According to GGA-PBEsol, FeCoB in Fmmm (-0.8% biaxial strain in the (100) plane) has a volume of 8.4 Å³ per atom.
According to GGA-PBEsol, LiNaAsPN4 in I-4 (-0.75% [001] uniaxial strain) has a mean transverse strain of 0.232 %.
At the DFT-LDA level, PbSc2ZrO6 in R32 (remark: doubtful: it includes the strain energy of another functional's geometry) shows an energy of formation of -3.33 eV per atom.
According to SevenNet-0 (machine-learned potential), lanthanum yttrium oxide (La3YO6) in Pm (-1.5% (001) biaxial strain) has an energy relative to the unstrained cell of 1.659 meV/atom and a mean in-plane stress, positive in tension of -1.167 GPa.
According to SCAN, antifluorite Rb2Se in Fm-3m (at 2 GPa) has a volume of 38.9 Å³ per atom. Measurements on Rb2Se (Fm-3m) at ambient pressure find a volume of 42.97 Å³/atom (diffraction).
At the GGA-PBE level, ordered Sn0.3Ge0.7 in R3m (+1.5% (0001) biaxial strain) shows a density of states within about 0.2 eV of the Fermi level of 0.122 states/eV per atom, an energy relative to the unstrained cell of 3.814 meV/atom and a mean in-plane stress, positive in tension of 1.500 GPa.
At the GGA-PBE level, In7P3Sb4 in Imm2 (+1% uniaxial strain along [100]) shows an energy relative to the unstrained cell of 0.568 meV/atom and a uniaxial stress, positive in tension of 0.591 GPa.
At the GGA-PBEsol level, ordered In0.5Ga0.25Al0.25Sb0.25As0.75 in Cm (uniaxially strained by -4.5% along [100], zero transverse strain) (remark: doubtful: the gap is so narrow that the bands may be crossed or inverted) shows a theoretical band gap of 0.06 eV.
At the GGA-PBE level, vacancy-ordered double perovskite rubidium hexabromostannate(IV) (+1% biaxial (110) strain at constant perpendicular cell length) shows a mean electronic relative permittivity of 3.200 and a long-wavelength refractive index (mean over directions) of 1.789.
According to GGA-PBEsol, Al6P5As in P3m1 has a lowest optical phonon at the zone centre (negative if imaginary) of 55.05 cm⁻¹ and a mean electronic relative permittivity of 8.495.
At the GGA-PBEsol level, a two-dimensional crystal of magnesium tetrahydroaluminate (biaxially strained in plane by +0.5%) shows an electron affinity of 3.29 eV.
According to PET-OMat-S (machine-learned potential), zirconium tin oxide (ZrSnO4) in P-4m2 has a volume of 11.8 Å³ per atom.